Simulation summary

K3Hg(NO2)4(NO3) (Pnma) by r2SCAN+rVV10 => volume per atom 14.3 Å^3/atom; vs lab value: volume = 14.87 Å³/atom (diffraction)
Ba2HfNbTe6 (No. 123) by r2SCAN => crystal density 6.25 g/cm³, energy above the convex hull of competing phases 249 meV/atom, cohesive energy E_c 4.11 eV/atom, density of states at the Fermi energy 0.46 per eV per atom
CoInO3 (No. 159), spin-restricted by r2SCAN+U => E_form -1.49 eV/atom
MnCuZnP2 (Pnma) by r2SCAN+rVV10 => net spin moment 0.00 μB/atom
TaWO4 (No. 109) by r2SCAN => crystal density 10.38 g/cm³, energy above the convex hull of competing phases 154 meV/atom, cohesive energy E_c 6.99 eV/atom, density of states at the Fermi energy 0.27 per eV per atom
WFeSi2 (P-6m2) by r2SCAN => E_form -0.03 eV/atom
SrGaS3 (No. 15) by r2SCAN => crystal density 3.55 g/cm³, energy above the convex hull of competing phases 85 meV/atom, cohesive energy E_c 4.07 eV/atom
GdTa3O9 (No. 11) by HSE06 => calculated electronic band gap 4.88 eV